DFT results

Calculations on a neutral indium-site vacancy in ordered In0.5Al0.5N (space group P3m1) (36-atom cell, from the pure elements) with WC (remark: doubtful: it includes the strain energy of another functional's geometry) yield an energy of formation of 5.85 eV.

With PET-OMAD-S (machine-learned potential), we obtain for the Ru-Rh compound Ru3Rh4 (space group C2/m) a lowest zone-centre optic mode frequency (negative when imaginary) of 125.7 cm⁻¹.

With GGA-PBEsol, we obtain for a neutral silicon-on-lithium antisite (13-fold site) in lithium silicide (Li2Si) (space group R-3m) (24-atom cell) a mean density of states in a window of roughly ±0.4 eV centred on E_F of 0.234 states/eV per atom.

Calculations on a neutral Ru vacancy in RuO2 (space group P42/mnm) (24-atom cell) with optB88-vdW yield a mean density of states in a window of roughly ±0.4 eV centred on E_F of 0.534 states/eV per atom.

With rigid-ion Morse (force field), we obtain for Ca1 Ge2 O5 (space group P-1) (remark: doubtful) an average volume per atom of 11.8 Å^3/atom. As measured, it has a volume of 11.35 Å³/atom (diffraction).

Calculations on ordered Sc0.6In0.2Al0.2N (space group I4mm) with GGA-PBEsol yield a length of lattice vector a of 3.145 Å, a c-axis lattice parameter of 22.21 Å, a mass per unit volume of 5.242 g/cm³, a mean nearest-neighbour distance of 2.128 Å and a separation of the closest pair of atoms of 2.022 Å.

Calculations on the (11-20) surface of Al1 Bi1 Ga1 Sb1 (space group R3m) (4.5 Å film) with GGA-PBE yield an electron affinity χ of 3.74 eV.

With GGA-PBE, we obtain for tetragonal potassium hydrogen difluoride a ⟨ε_∞⟩ of 1.920, a long-wavelength refractive index n_∞ averaged over polarisation directions of 1.386 and a birefringence (n_e − n_o) of -0.025. Measurements on it find a refractive index of 1.342 (single crystal, at 589 nm, along c).

With MACE-MPA-0 (machine-learned potential), we obtain for aluminum indium tungsten oxide (AlIn5WO12) (space group P1) a B_0 of 156 GPa.

Calculations on a sheet of MgMnZn2Cl8 with GGA-PBE yield a mean nearest-neighbour distance of 2.502 Å, a vertical distance between the top and bottom atoms of 2.762 Å, a length of lattice vector a of 7.285 Å, a lattice constant b of 12.63 Å, an average nearest-neighbor distance around Mn (CN = 6) of 2.538 Å and an average nearest-neighbor distance around Mg (CN = 6) of 2.523 Å.

Calculations on a (001) surface slab of ordered Ga0.2Al0.8 (about 12 Å thick ({311} on the underlying cubic axes), with Tl for the outermost Al) with optB88-vdW yield a workfunction of 3.85 eV.

Calculations on the (100) surface of scandium gallium oxide (ScGaO3) (space group Pnma) (10.8 Å film) with GGA-PBE yield an electron affinity χ of 3.76 eV.

With PBE+D3(BJ), we obtain for Hf1 Se1 Te1 (space group P3m1) a length of lattice vector a of 3.793 Å and a c-axis lattice parameter of 6.376 Å.

Calculations on the (110) surface of cubic cadmium telluride (9.4 Å film) with GGA-PBE yield a calculated lowest direct bandgap of 1.395 eV. As measured, bulk CdTe (F-43m) has a band gap of 1.56 eV (bulk).

With GGA-PBE, we obtain for the (100) surface of lanthanum lutetium oxide (LaLuO3) (space group Pnma) (12.0 Å film) an ionization potential of 5.31 eV.

With GGA-PBEsol, we obtain for tin on the aluminum site (site 4 of 4) in Ti-Ta-Al compound TiTaAl4 (space group Amm2) (1 in 24) a mean density of states in a window of roughly ±0.4 eV centred on E_F of 0.457 states/eV per atom.